AM05 gives Sr2Li2AsPO8 (Amm2) a calculated min. direct gap of 3.916 eV.
PET-MAD-S 1.6 (machine-learned potential) predicts that trigonal Sn$_2$AlLa (P$\bar{3}$m1, #164) has a formation energy per atom of -0.47 eV per atom.
PBEsol0 gives GeSe2O6 (P21/c) a calculated bandgap of 6.52 eV. Experiment gives GeSe2O6 (P21/c) a band gap of 5.27 eV (powder, optical diffuse reflectance).
hybrid DFT (HSE06) predicts that triclinic Ga$_2$In$_4$As$_3$PSb$_2$ (P1, #1) has a hole effective mass m$_h$* harmonically averaged over directions of 0.075 m₀ and a ΔE$_{mix}$ vs. Cm In$_2$GaAs$_2$Sb and Cm In$_2$GaP$_2$Sb of -1.798 meV per atom.
SevenNet-0 (machine-learned potential) gives hexagonal Ag$_2$AuPt (P$\bar{6}$m2, #187) a formation energy per atom of -0.02 eV per atom.
DFT (r2SCAN) predicts that monoclinic SnPb$_3$SeS$_3$ (Cm, #8) has a cell volume per atom of 27.0 Å³/atom.
DFT (r2SCAN) predicts that SrAu2Al (R-3m) has an e-ph resistivity at room temperature (I ∥ ab) of 8.255 μΩ cm, a c-axis resistivity due to electron-phonon scattering at room temperature of 72.45 μΩ cm, an EPC constant λ of 0.389 and an electron mean free path at room temperature of 11.29 nm.
MS2 gives cubic ZnBa (Pm$\bar{3}$m, #221) a DOS within ~0.4 eV of E$_F$ of 0.825 states/eV per atom.